DFT results

ordered GaTe$_{0.5}$Se$_{0.5}$ (space group P3m1, trigonal), at p = 6 GPa / MACE-MPA-0+D3(BJ) (machine-learned potential) / volume 23.6 Å³ per atom
VRuBi$_2$O$_6$ (space group P4/mmm, tetragonal) / DFT-PBEsol / volume 11.8 Å³ per atom
B2 RuTi (space group Pm$\bar{3}$m, cubic), biaxially strained by +1.2% in the (111) plane / DFT-PBE / volume 14.8 Å³ per atom [measured: unstrained RuTi (Pm-3m): volume = 14.42 Å³/atom (diffraction)]
SnHfC$_2$O$_8$ (space group I$\bar{4}$m2, tetragonal), at p = 1.5 GPa / DFT-PBEsol / volume 9.2 Å³ per atom
TiGeC$_2$ (space group P6$_3$mc, hexagonal) / DFT-PBEsol / volume 12.4 Å³ per atom
Ta2Nb5VN8 (space group P3m1), at 6 GPa / DFT-PBE / volume 12.6 Å³ per atom
PtPd2NiSi4 (space group Pm) / PET-MAD-S 1.6 (machine-learned potential) / volume 14.2 Å³ per atom
WN2 (space group Fd-3m) / DFT-PBE / volume 26.3 Å³ per atom [measured: WN2 (R-3m): volume = 13.18 Å³/atom (diffraction)]